{"formula": "Cd₂S₃Se₂Sn₃", "sg": "R3̄m", "xc": "MACE-MPA-0 (machine-learned potential)", "remark": "without LO-TO splitting", "highest zone-center phonon [cm⁻¹]": 206}
{"formula": "As₂Mo₂P", "sg": "Imm2", "case": "10% unlike-species pairs, Imm2 ordering", "xc": "r²SCAN", "formation energy [eV per atom]": -0.33}
{"formula": "SnTa₂", "sg": "I4/mmm", "xc": "PBEsol+SOC", "density of states within about 0.2 eV of the Fermi level [states/eV per atom]": 0.451, "mean Fermi velocity [10⁵ m/s]": 4.624}
{"formula": "beryllium nitride", "sg": "P6₃/mmc", "case": "(0001)-plane biaxial strain: +3%, cell clamped out of plane", "xc": "GGA-PBEsol", "computed band gap [eV]": 3.26, "experiment": "Be3N2 (Ia-3): band gap 3.8 eV (film, ellipsometry)"}
{"formula": "bismuth iridate pyrochlore", "case": "biaxially strained by +0.75% in the (111) plane", "xc": "GGA-PBEsol", "computed band gap [eV]": 0.00, "experiment": "unstrained Bi2Ir2O7 (Fd-3m): band gap 0 eV (a metal, no gap)"}
{"formula": "S₇SeSn₃Ti", "sg": "R3m", "xc": "GGA-PBEsol", "hole mass (harmonic mean over directions) [m_e]": 0.789}
{"formula": "TaRu2In", "sg": "Fm-3m", "case": "+2.25% shear strain between [110] and [001]", "xc": "GGA-PBEsol", "remark": "doubtful: the average over energy may be far from the value at the Fermi level itself, and can even change the other way", "density of states within about 0.2 eV of the Fermi level [states/eV per atom]": 0.149}
{"formula": "Cs4HgP2", "sg": "R-3m", "xc": "GGA-PBEsol", "volume [Å³ per atom]": 43.2}
{"formula": "silicon", "sg": "C2/m", "case": "(010)-plane biaxial strain: +3.6%, cell clamped out of plane", "xc": "Stillinger-Weber (force field)", "remark": "without LO-TO splitting", "highest zone-center phonon [cm⁻¹]": 558, "experiment": "unstrained Si (Fd-3m): highest zone-centre phonon 520 cm⁻¹ (Raman scattering)"}
{"formula": "AgBGaKO₄", "sg": "I4̄", "xc": "HSE", "computed smallest direct gap [eV]": 3.820}
{"formula": "AgGa₅Ru₄", "sg": "P4/mmm", "xc": "HSE", "remark": "doubtful: it includes the strain energy of another functional's geometry", "formation energy [eV per atom]": -0.38}
{"formula": "AlAsInP", "sg": "R3m", "xc": "GGA-PBEsol", "volume [Å³ per atom]": 24.1}
{"formula": "Ni₅V", "sg": "C2/m", "case": "using the NbNi₅ cell parameters", "xc": "GAM", "density of states within about 0.2 eV of the Fermi level [states/eV per atom]": 1.197}
{"formula": "Ag₄Au₄Cd", "sg": "I4/mmm", "xc": "r²SCAN", "formation energy [eV per atom]": -0.11}
{"formula": "AlLaO₆P₂", "sg": "R3̄m", "case": "P = 5 GPa", "xc": "GW (G0W0@HSE06)", "computed band gap [eV]": 5.17}
{"formula": "indium monotelluride-I", "case": "+0.8% axial strain in the [001] direction", "xc": "HSE", "onset of strong absorption (10 per μm) [eV]": 1.962, "reflectance at 589 nm [%]": 40.20, "refractive index at 589 nm": 4.382, "extinction coefficient at 589 nm": 0.587, "refractive index at 193 nm": 1.121, "extinction coefficient at 193 nm": 2.219}
{"formula": "CGeLaZn₂", "sg": "Cmcm", "case": "biaxially strained by +1.6% in the (001) plane", "xc": "WC", "density of states within about 0.2 eV of the Fermi level [states/eV per atom]": 0.417}
{"formula": "AgSnSr", "sg": "P6̄2m", "xc": "GGA-PBEsol", "bulk modulus [GPa]": 49}
{"formula": "In₃Ru", "sg": "P4₂/mnm", "case": "(110)-plane biaxial strain: +1.5%, cell clamped out of plane", "xc": "GGA-PBEsol", "energy relative to the unstrained cell [meV/atom]": 6.008, "mean in-plane stress, positive in tension [GPa]": 3.092}
{"formula": "BaGdFe4O7", "sg": "I-4", "xc": "TASK", "computed band gap [eV]": 0.00}
{"formula": "Al6MoO12", "sg": "R-3", "xc": "GGA-PBEsol", "shear modulus (Hill average) [GPa]": 117.2, "Young's modulus (Hill average) [GPa]": 300.0, "elastic constant C11 [GPa]": 379.2, "elastic constant C12 [GPa]": 134.4, "elastic constant C13 [GPa]": 164.5}
{"formula": "F₆NO₂P", "sg": "C2/m", "case": "P = 2 GPa", "xc": "HSE06+D3", "computed band gap [eV]": 5.92}
{"formula": "Ca2PdAu3In2", "sg": "P3m1", "case": "at 4 GPa", "xc": "HSE", "volume [Å³ per atom]": 21.0}
{"formula": "As₂PtRb₄", "sg": "R3̄m", "xc": "rSCAN", "density of states within about 0.2 eV of the Fermi level [states/eV per atom]": 0.960}